Simulation summary

ZrYGe [P4/nmm] by r2SCAN+SOC => density of states N(E) averaged over approximately E_F ± 0.2 eV 0.700 states/eV per atom
Ga2F3 [C2/m], at a pressure of 4 GPa by GLLB-SC => theoretical band gap 3.07 eV
gadolinia [P6_3/mmc] by LC-ωPBE => Hill-averaged shear modulus G_H 57.66 GPa, Young's modulus (Voigt–Reuss–Hill average) 152.0 GPa, elastic constant C11 238.1 GPa, elastic constant C12 140.7 GPa, elastic constant C13 82.32 GPa, elastic constant C33 191.8 GPa [measured: Gd2O3 (C2/m): shear modulus 58.8 GPa (polycrystal, room-temperature moduli extrapolated linearly to zero porosity); Gd2O3 (phase not stated): Young's modulus 124 GPa (ceramic, containing about 2% Tb, sintered at 1500 C)]
TaBiPb2O6 [C2/m], -1% (100) biaxial strain by rev-vdW-DF2 => hole effective mass (harmonic mean over directions) 0.513 m₀, E_strained − E_unstrained 2.028 meV atom⁻¹, average in-plane stress (tensile positive) -2.447 GPa
CoZrTaSi2 [C2/m] by LAK => theoretical band gap 0.00 eV
OsZr2Si2 [C2/m] by hybrid DFT (HSE06) => theoretical band gap 0.00 eV
Li2CaAg2As2 [R-3m], +1.5% uniaxial strain along [0001], other dimensions held by PET-MAD-S 1.6 (machine-learned potential) => E_strained − E_unstrained 1.022 meV atom⁻¹, uniaxial stress (tension positive) 1.169 GPa
Al5GaP6 [P31m], +1% [11-20] uniaxial strain, lateral dimensions fixed by DFT (PBEsol) (remark: without LO-TO splitting) => top zone-centre optical mode 429 cm⁻¹
Ti3Sr2BaO9 [P-3m1], +2.4% [11-20] uniaxial strain, lateral dimensions fixed by SevenNet-0 (machine-learned potential) => E_strained − E_unstrained 6.445 meV atom⁻¹, uniaxial stress (tension positive) 6.726 GPa
Ga2Si2O7 [C2/m] by PBEsol+D3(BJ) => theoretical band gap 3.71 eV
Fr3HCl2 [P-3m1] by hybrid DFT (HSE06) => theoretical smallest valence-to-conduction band gap at the same k-point 3.970 eV, Hill-averaged shear modulus G_H 5.65 GPa, Young's modulus (Voigt–Reuss–Hill average) 14.39 GPa, elastic constant C11 16.86 GPa, elastic constant C12 6.43 GPa, elastic constant C13 8.05 GPa
AgMg2Cl5 [Cmcm] by hybrid DFT (HSE06) => mass density 2.964 g cm⁻³, avg. NN distance r_NN 2.480 Å, lattice parameter a 4.843 Å, lattice parameter b 12.34 Å, cell length c 12.52 Å, mean distance between the Cl site and its first-shell neighbors 2.511 Å